Crystal  Space group  Case  Method  Remark  Result  experimental value
SnHg4S2Te3  I4mm  -  r2SCAN meta-GGA  -  D_calc 8.495 g/cc; mean nearest-neighbour distance 2.745 Å; length of lattice vector a 4.256 Å; c 29.52 Å; average distance from the Hg site to its first coordination shell 2.997 Å  -
Pb1 Se2 Te3 Zn4  #119  -  r2SCAN meta-GGA  -  D_calc 5.768 g/cc; mean nearest-neighbour distance 2.606 Å; length of lattice vector a 4.258 Å; c 32.06 Å; average distance from the Zn site to its 4 nearest neighbors 2.569 Å  -
Ir1 Mg1 Mn1 Pt1  #216  -  r2SCAN meta-GGA  not the ground state  D_calc 13.20 g/cc; mean nearest-neighbour distance 2.671 Å; length of lattice vector a 6.168 Å; average distance from the Ir site to its 8 nearest neighbors 2.671 Å  -
Cu6Ga  R-3m  -  r2SCAN meta-GGA  -  D_calc 9.012 g/cc; mean nearest-neighbour distance 2.467 Å; length of lattice vector a 4.064 Å; c 17.43 Å; average distance from the Ga site to its 8 nearest neighbors 2.494 Å  -
Ba1 La2 Mg1 S5  #140  -  r2SCAN meta-GGA  -  D_calc 4.436 g/cc; mean nearest-neighbour distance 2.655 Å; length of lattice vector a 8.020 Å; c 13.96 Å; average distance from the Mg site to its 4 nearest neighbors 2.364 Å  -
magnesium gallate  #64  -  HSE06 hybrid DFT  -  D_calc 4.954 g/cc; mean nearest-neighbour distance 1.878 Å; length of lattice vector a 5.646 Å; unit-cell edge length b 10.75 Å; c 5.034 Å; average distance from the Ga site to its 8 nearest neighbors 2.437 Å  MgGa2O4 (inverse spinel, Fd-3m): density = 5.33 g/cm³
Hg1 Pb4 S3 Se2  #139  -  HSE06 hybrid DFT  -  D_calc 7.768 g/cc; mean nearest-neighbour distance 2.716 Å; length of lattice vector a 4.307 Å; c 29.58 Å; average distance from the Hg site to its 2 nearest neighbors 2.519 Å  -
Ag1 Hg1 K1 S2  #1  -  DFT (PBEsol)  -  D_calc 5.153 g/cc; mean nearest-neighbour distance 2.580 Å; length of lattice vector a 7.670 Å; unit-cell edge length b 8.349 Å; c 9.876 Å  -
Al1 Ir6 Y2  #12  -  r2SCAN meta-GGA  -  D_calc 14.36 g/cc; mean nearest-neighbour distance 2.641 Å; length of lattice vector a 9.412 Å; unit-cell edge length b 5.484 Å; c 6.260 Å; interaxial angle β in the conventional cell 103.5 degrees  -
As2 Eu1 Pd2 Sr1  #44  -  DFT (PBEsol)  -  D_calc 7.551 g/cc; mean nearest-neighbour distance 2.699 Å; length of lattice vector a 4.249 Å; unit-cell edge length b 16.91 Å; c 7.375 Å; average distance from the Eu site to its 12 nearest neighbors 3.231 Å  -
Mg2Hg2ZnSe5  R3m  -  HSE06 hybrid DFT  -  D_calc 5.608 g/cc; mean nearest-neighbour distance 2.574 Å; length of lattice vector a 4.241 Å; c 51.89 Å; average distance from the Se site to its 4 nearest neighbors 2.598 Å  -
Ga1 Si1 V2  #194  -  r2SCAN meta-GGA  -  D_calc 5.529 g/cc; mean nearest-neighbour distance 2.422 Å; length of lattice vector a 3.317 Å; c 12.59 Å; average distance from the V site to its 6 nearest neighbors 2.483 Å  -
As1 La1 S4  #88  -  r2SCAN meta-GGA  -  D_calc 3.991 g/cc; mean nearest-neighbour distance 2.308 Å; length of lattice vector a 6.253 Å; c 14.56 Å; average distance from the As site to its 4 nearest neighbors 2.183 Å  -
Cl3 Cs1 Nb1  #194  -  r2SCAN meta-GGA  doubtful: the cells may be in different spin or electronic states, so their differences needn't come from the stated change  D_calc 3.972 g/cc; mean nearest-neighbour distance 2.768 Å; length of lattice vector a 7.771 Å; c 5.310 Å  -
TiMo3  Immm  -  r2SCAN meta-GGA  -  D_calc 8.944 g/cc; mean nearest-neighbour distance 2.686 Å; length of lattice vector a 3.149 Å; unit-cell edge length b 4.456 Å; c 17.77 Å; average distance from the Ti site to its 8 nearest neighbors 2.739 Å  -
Al2Co5Ni  I4/mmm  -  DFT (PBEsol)  -  D_calc 7.718 g/cc; mean nearest-neighbour distance 2.463 Å; length of lattice vector a 4.926 Å; c 7.222 Å; average distance from the Al site to its 12 nearest neighbors 2.493 Å  -
Ta2CoPt2CuAl2  P-4m2  -  r2SCAN meta-GGA  -  D_calc 12.97 g/cc; mean nearest-neighbour distance 2.675 Å; length of lattice vector a 4.438 Å; average distance from the Ta site to its 8 nearest neighbors 2.684 Å  -
bismuth tantalate  #13  -  r2SCAN meta-GGA  -  D_calc 9.388 g/cc; mean nearest-neighbour distance 2.011 Å; length of lattice vector a 5.281 Å; unit-cell edge length b 5.664 Å; c 5.404 Å; interaxial angle β in the conventional cell 96.56 degrees  BiTaO4 (phase not stated): density = 9.149 g/cm³ (from XRD lattice parameters)
Au4Zn5  I4/mmm  -  r2SCAN meta-GGA  -  D_calc 13.18 g/cc; mean nearest-neighbour distance 2.718 Å; length of lattice vector a 8.797 Å; c 3.630 Å; average distance from the Au site to its 12 nearest neighbors 2.823 Å  -
B2 Ga1  #191  -  DFT (PBEsol)  -  D_calc 5.457 g/cc; mean nearest-neighbour distance 1.997 Å; length of lattice vector a 3.055 Å; c 3.439 Å; average distance from the Ga site to its 12 nearest neighbors 2.463 Å  -
Co2 Hf3 Si4  #12  -  r2SCAN meta-GGA  -  D_calc 9.561 g/cc; mean nearest-neighbour distance 2.395 Å; length of lattice vector a 9.795 Å; unit-cell edge length b 3.855 Å; c 7.420 Å; interaxial angle β in the conventional cell 108.3 degrees  -
A15 trimolybdenum silicide  -  -3% equibiaxial strain in (001)  r2SCAN meta-GGA  -  D_calc 9.354 g/cc; mean nearest-neighbour distance 2.470 Å; minimum first-shell distance around Si 2.651 Å; longest center-to-vertex distance in the Si coordination polyhedron 2.761 Å; lattice strain perpendicular to the (001) planes 1.952 %  unstrained Mo3Si (cubic, Pm-3n): density = 8.97 g/cm³ (theoretical density)
Ca1 H4 Rb2  #139  -  DFT (PBEsol)  -  D_calc 2.487 g/cc; mean nearest-neighbour distance 2.419 Å; length of lattice vector a 4.438 Å; c 14.58 Å; average distance from the Ca site to its 6 nearest neighbors 2.240 Å  a = 4.498, c = 14.829 Å (293 K, neutron powder diffraction)
ordered Cd0.5Hg0.5BeS2  #121  -  HSE06 hybrid DFT  -  D_calc 4.926 g/cc; mean nearest-neighbour distance 2.249 Å; length of lattice vector a 5.243 Å; c 11.27 Å; average distance from the S site to its 4 nearest neighbors 2.340 Å  -
Co3 Mo1  #59  -  DFT (PBEsol)  -  D_calc 10.18 g/cc; mean nearest-neighbour distance 2.470 Å; length of lattice vector a 4.022 Å; unit-cell edge length b 5.040 Å; c 4.391 Å; average distance from the Co site to its 12 nearest neighbors 2.504 Å  -
Cs1 Hg1 N3 O6  #146  -  HSE06 hybrid DFT  -  D_calc 4.479 g/cc; mean nearest-neighbour distance 1.535 Å; length of lattice vector a 7.923 Å; c 9.648 Å; average distance from the Cs site to its 6 nearest neighbors 3.246 Å  a = 7.83 Å (powder X-ray diffraction)
La3 O8 Y1 Zn2  #38  -  DFT (PBEsol)  -  D_calc 6.843 g/cc; mean nearest-neighbour distance 2.095 Å; length of lattice vector a 5.478 Å; unit-cell edge length b 5.474 Å; c 12.37 Å; average distance from the Zn site to its 6 nearest neighbors 2.047 Å  -
Al3 In2 Sb7 Sc2  #8  -  r2SCAN meta-GGA  -  D_calc 5.788 g/cc; mean nearest-neighbour distance 2.869 Å; length of lattice vector a 13.10 Å; unit-cell edge length b 5.898 Å; c 9.413 Å; interaxial angle β in the conventional cell 98.69 degrees  -
C1 N1 Na1 O1  #6  -  rev-vdW-DF2  -  D_calc 1.863 g/cc; mean nearest-neighbour distance 1.495 Å; length of lattice vector a 3.470 Å; unit-cell edge length b 6.295 Å; c 5.483 Å; interaxial angle β in the conventional cell 104.6 degrees  -
Hf1 Mn3 Ta2  #139  ordered I4/mmm structure with 56% unlike-atom pairs  DFT (PBEsol)  -  D_calc 13.65 g/cc; mean nearest-neighbour distance 2.636 Å; length of lattice vector a 4.324 Å; c 18.36 Å  -
ordered Ge0.6Sn0.4Se0.4Te0.6  #12  -  DFT (PBEsol)  -  D_calc 6.350 g/cc; mean nearest-neighbour distance 2.866 Å; length of lattice vector a 13.88 Å; unit-cell edge length b 4.197 Å; c 10.29 Å; interaxial angle β in the conventional cell 119.6 degrees  -
rock-salt SnTe  Fm-3m  -0.8% uniaxial strain along [001]  r2SCAN meta-GGA  -  D_calc 6.361 g/cc; mean nearest-neighbour distance 3.162 Å; minimum first-shell distance around Te 3.162 Å; longest center-to-vertex distance in the Te coordination polyhedron 3.189 Å; average Poisson strain 0.022 %  unstrained SnTe (Fm-3m): density = 6.48 g/cm³